Calculated properties

MACE-MPA-0 (machine-learned potential) run on cubic CsMgF₃ (cesium magnesium fluoride) (Pm3̄m, No. 221), -1.5% [111] uniaxial strain finished: atomic volume = 15.1 Å3/atom
GFN1-xTB (tight binding) run on monoclinic GeSi₃ (Pm, No. 6), -1.5% (001) biaxial strain finished: atomic volume = 22.1 Å3/atom
PBE+D3(BJ) run on rhombohedral Sr₂OS (R3̄m, No. 166) finished: hole eff. mass (directional harmonic avg.) = 0.619 m_e
PBE+D3(BJ) run on trigonal HfTi₄S₃Se₇ (P3m1, No. 156), +2.4% (0001) biaxial strain, out-of-plane dimension fixed finished: DOS within ~0.4 eV of E_F = 0.267 states/eV per atom, E_strained − E_unstrained = 9.232 meV/atom, mean biaxial stress (tension positive) = 3.293 GPa
GGA-PBEsol run on Mg2CdZn2Te5 (Imm2) finished: total (electronic + ionic) dielectric constant = 10.2
DFT-LDA run on trigonal CdAl₂SnO₆ (P3̄m1, No. 164) (remark: without LO-TO splitting) finished: highest-frequency Γ mode without LO–TO splitting = 839 cm-1
GGA-PBE run on monoclinic LaYTa₂O₈ (P2, No. 3), +2.4% (001) biaxial strain, out-of-plane dimension fixed finished: average nearest-neighbour interatomic distance = 2.019 Å, shortest bond length from Ta to its first coordination sphere = 1.898 Å, distance from tantalum to the furthest atom in its first coordination sphere = 2.230 Å
r²SCAN run on monoclinic Al₄PAs₃ (Cm, No. 8) finished: hole eff. mass (directional harmonic avg.) = 0.290 m_e
PET-OMat-S (machine-learned potential) run on trigonal selenium finished: bulk elastic modulus = 8 GPa [experiment: bulk modulus = 7.9 GPa (hexagonal, piston displacement)]
GFN1-xTB (tight binding) run on rhombohedral Ga₄AlP₅ (R3m, No. 160), strained +4.5% in shear between [112̄0] and [11̄00] finished: E_strained − E_unstrained = 5.974 meV/atom, shearing stress = 1.913 GPa
SevenNet-0 (machine-learned potential) run on monoclinic Sc₂Ga₂SiO₈ (C2/m, No. 12) finished: atomic volume = 11.9 Å3/atom
GGA-PBE run on MnS₂ (manganese disulfide), two-dimensional crystal (remark: not the ground state; doubtful) finished: workfunction = 5.72 eV
GGA-PBEsol run on monoclinic Hg₃ZnSe₂TeS (Pm, No. 6), +2% (001) biaxial strain finished: E_strained − E_unstrained = 5.266 meV/atom, mean biaxial stress (tension positive) = 1.548 GPa
r²SCAN run on orthorhombic SrLuNi₄O₇ (Cmc2₁, No. 36) finished: magnetic moment per atom = 0.08 μ_B/atom
PET-OMAD-S (machine-learned potential) run on hexagonal KYAg₁₀ (P6/mmm, No. 191), +0.8% [11̄00] uniaxial strain finished: E_strained − E_unstrained = 0.315 meV/atom, stress along the uniaxial loading direction (positive for tension) = 0.636 GPa
GGA-PBEsol run on PtNi3Ge2Si2 (Pm) (remark: doubtful: it includes the strain energy of another functional's geometry) finished: E_f = -0.51 eV/atom
HSE06@PBE run on MoSe₂ (molybdenum diselenide), two-dimensional crystal, biaxially strained in plane by +1% finished: calculated minimum direct band gap = 1.781 eV
r²SCAN+rVV10 run on CuPAsI (Pmm2) (remark: doubtful: it includes the strain energy of another functional's geometry) finished: E_f = 0.36 eV/atom
GGA-PBEsol run on monoclinic CdZn₂O₃ (Cm, No. 8), +3.6% (001) biaxial strain finished: E_strained − E_unstrained = 18.43 meV/atom, mean biaxial stress (tension positive) = 6.286 GPa
DFT-LDA run on B2 AuZn (Pm3̄m, No. 221) finished: atomic volume = 14.9 Å3/atom [experiment: volume = 16.23 Å³/atom (diffraction)]
DFT-LDA run on NiPt (R-3m) finished: magnetic moment per atom = 0.44 μ_B/atom [experiment: NiPt (disordered, Fm-3m): saturation moment per atom = 0.25 μB (disordered, vibrating sample magnetometer)]
GGA-PBE run on trigonal Ga₃Al₂BN₆ (P3m1, No. 156) finished: lattice parameter a = 3.095 Å, unit-cell edge length c = 15.12 Å, density = 4.737 g/cm³, average nearest-neighbour interatomic distance = 1.838 Å
GGA-PBE run on orthorhombic HfSnO₄ (Cmmm, No. 65), +1.6% (100) biaxial strain, out-of-plane dimension fixed (remark: without LO-TO splitting) finished: highest-frequency Γ mode without LO–TO splitting = 705 cm-1
PET-OMat-S (machine-learned potential) run on Al3PAs2 (I-4m2), +1.2% uniaxial strain along [001] finished: atomic volume = 22.7 Å3/atom